When the (20-1) surface of MoRh16Pt7 (Cm) is calculated with r2SCAN, the E$_{surf}$ is 2.39 J/m².
When ErCoGa (Pnma) is calculated with PBEsol, the cell volume per atom is 16.6 Å³ per atom. Experiment gives ErCoGa (Pnma) a volume of 17.64 Å³/atom (diffraction).
When hR24-WB$_3$ (R$\bar{3}$m) (face: (0 0 1)) is calculated with r2SCAN, the (001) surface energy (lowest-energy termination) is 3.27 J/m².
When Ca5Ge3O11 (P-1) is calculated with r²SCAN, of the electrons alone, at long wavelengths, the birefringence is 0.031 and the RI is 1.777.
We ran RPBE on the (010) surface of Mn5Ge (Cmmm) (remark: relaxed again to a volume 9% smaller than its try's) and found that its RPBE ΔE$_{ads}$(*H) is -0.41 eV, its RPBE E$_{ad}$(OH) is -0.96 eV and its H adsorption energy minus OH adsorption energy (RPBE) is 0.55 eV.
We ran r2SCAN on MoIr2 (Cmcm) (elements: metals) and found that its E$_{form}$ of the lowest-energy stoichiometric antisite pair is 0.80 eV.
When the (010) facet of Sr$_8$Pd$_{23}$NbO$_{32}$ (Imm2) is calculated with r2SCAN, the E$_{surf}$ is 1.54 J/m².
We ran G₀W₀@r²SCAN on thortveitite (Sc2Si2O7) (C2/m) and found that its calculated G0W0 band gap is 7.83 eV.
When K$_2$Ge$_2$O$_5$ (C2/c) is calculated with r²SCAN+rVV10, the magnetic moment per atom is 0.00 μB per atom.
We ran r2SCAN on sinoite (Si$_2$ON$_2$) and found that its cell volume per atom is 11.9 Å³ per atom. Measurements on it find a volume of 11.81 Å³/atom (diffraction).
When Mg2Al2Te2Se3 (P-3m1) is calculated with r²SCAN+rVV10, the density ρ is 4.22 g/cm3, the energy relative to the most stable decomposition products is 3 meV atom⁻¹ and the cohesive energy is 3.73 eV/atom.
When the (114) facet of Ta$_3$Mo (Immm) is calculated with r2SCAN, the E$_{surf}$ is 3.04 J/m².